DFT results

With r2SCAN+D3(BJ), we obtain for TaNbW<sub>2</sub>S<sub>8</sub> in P1 (ε<sub>biax</sub> = -3% in the (100) plane) a longest center-to-vertex distance in the Ta coordination polyhedron of 2.438 angstrom and a (100) out-of-plane strain of 0.741 %.
With PBE+D4, we obtain for phosphorus in Cmce ((010)-plane biaxial strain: +2.4%, cell clamped out of plane) (remark: without LO-TO splitting) a top zone-centre optical mode of 444 cm-1. Experimentally, unstrained P (orthorhombic A17 black phosphorus, Cmce) has a highest zone-centre phonon of 467 cm⁻¹ (Raman).
Calculations on Ga<sub>3</sub>P<sub>2</sub>Bi in I-4m2 with PET-OMAD-S (machine-learned potential) yield a ΔH<sub>f</sub> of -0.17 eV/atom.
With revPBE, we obtain for CoNiPI in P3m1 (lattice parameters set to CoNiPBr values) a magnetic moment of 0.46 μB per atom.
Calculations on Cu<sub>5</sub>NiSn<sub>2</sub> in Pm with DFT (PBEsol) yield a volume of 13.5 Å³ per atom.
Calculations on WMoS4 in P-3m1 with rev-vdW-DF2 yield a m<sub>e</sub>* of 0.63 m_0.
With DFT (r2SCAN), we obtain for ordered Sn<sub>0.125</sub>Si<sub>0.875</sub>C in P3m1 a hole effective mass (harmonic mean over directions) of 0.608 m_0.
Calculations on a sheet of MoSSe (-1% biaxial strain in its plane) with DFT (PBEsol) yield an energy relative to the unstrained structure of 3.268 meV per atom and a mean normal membrane stress (tension positive) of -1.631 N/m.
With PET-OMAD-S+D3(BJ) (machine-learned potential), we obtain for W4Se5Te3 in Cm (+1.6% biaxial strain in the (100) plane, other dimensions held) an energy relative to the unstrained structure of 7.304 meV per atom and a mean in-plane stress σ<sub>∥</sub> (positive = tensile) of 3.457 GPa.
Calculations on hexagonal close-packed silver (ε<sub>biax</sub> = +1.5% in the (0001) plane) with GFN1-xTB (tight binding) yield a lowest q = 0 optical phonon frequency ν<sub>opt</sub> (minus sign if imaginary) of 72.33 cm-1.
With DFT (PBEsol), we obtain for B2 rubidium chloride (ε<sub>biax</sub> = -1.2% in the (110) plane) a static dielectric constant of 7.3. In experiments on unstrained RbCl (Fm-3m), the static permittivity is 5 (at 2 MHz).
Calculations on chalcopyrite silver aluminum selenide (ε<sub>biax</sub> = +1.5% in the (110) plane) with DFT (PBE) yield a (110) out-of-plane strain of -1.325 %.